Calculated properties

* Ti₅Rh₆Al in #71: LDA mean atomic volume 13.8 A^3/atom
* hexalithium disilicate in #113: r²SCAN mean atomic volume 9.6 A^3/atom; vs measured: volume 9.68 Å³/atom (diffraction)
* cubic perovskite CaNbO₃: r²SCAN+rVV10 mean atomic volume 12.7 A^3/atom
* Ru2Pt in I4/mmm: r²SCAN mean atomic volume 14.1 A^3/atom
* Ba₂ScInO₅ in #46: r²SCAN mean atomic volume 16.5 A^3/atom
* BaIn₆Sn in #123: r²SCAN mean atomic volume 30.3 A^3/atom
* Nb₆Pd₇ in #166, non-spin-polarized: r²SCAN mean atomic volume 16.4 A^3/atom
* Y₃Pt₂Ge₃ in #63: r²SCAN mean atomic volume 20.4 A^3/atom
* Mg₇Sc₁₆SbO₃₂ in #215: r²SCAN0 mean atomic volume 12.0 A^3/atom
* CaTm₂Ge₄O₁₂ in #125: HSE mean atomic volume 13.2 A^3/atom
* Al2SeS2 in Cc: r²SCAN+rVV10 mean atomic volume 22.4 A^3/atom
* InAsS3 in Cmc21: HSE06+D3 mean atomic volume 20.7 A^3/atom
* OsSbTe in #14: r²SCAN mean atomic volume 22.6 A^3/atom
* Sr₂₃Ni₂₄VO₇₂ in #1: r²SCAN+U mean atomic volume 12.1 A^3/atom
* Nb₆PtCu in #200: r²SCAN mean atomic volume 17.0 A^3/atom
* Ba24MnMo7O48 in P1: r²SCAN mean atomic volume 16.1 A^3/atom
* LiLaAgTe₄ in #129: r²SCAN+rVV10 mean atomic volume 28.5 A^3/atom
* SbTe₂ in #12: rev-vdW-DF2 mean atomic volume 33.7 A^3/atom
* TiSi2-type titanium digermanide: GGA-PBEsol mean atomic volume 15.5 A^3/atom; vs measured: volume 15.97 Å³/atom (diffraction)
* BaGa₂SiS₆ in #1: HSE06+D3 mean atomic volume 21.9 A^3/atom
* Li₂GaBO₄ in #82: r²SCAN mean atomic volume 8.9 A^3/atom
* Ta63WN64 in Fmmm: r²SCAN mean atomic volume 10.7 A^3/atom
* BaSr₂Sn₃O₉ in #5: HSE mean atomic volume 13.5 A^3/atom
* NiZnBi in #216: r²SCAN mean atomic volume 18.6 A^3/atom
* Sc₂Rh₃In in #166: r²SCAN mean atomic volume 17.6 A^3/atom
* Sc4C5 in Pbam: r²SCAN+rVV10 mean atomic volume 12.8 A^3/atom
* Hf₁₂Zn₁₂N₄Cl in #160, non-spin-polarized: r²SCAN mean atomic volume 15.3 A^3/atom
* ScSe₂ in #12: r²SCAN mean atomic volume 24.4 A^3/atom
* Sc₆Au₅Zn in #65: r²SCAN mean atomic volume 19.3 A^3/atom
* KNa₂BaFeTi₃Si₄O₁₈ in #1: r²SCAN+U mean atomic volume 12.7 A^3/atom
* B1 rubidium iodide: r²SCAN+rVV10 mean atomic volume 49.0 A^3/atom; vs measured: volume 49.47 Å³/atom (diffraction)
* Cs2AgSbCl6 double perovskite in Fm-3m: r²SCAN+rVV10 mean atomic volume 29.9 A^3/atom; vs measured: volume 30.32 Å³/atom (213 K, diffraction)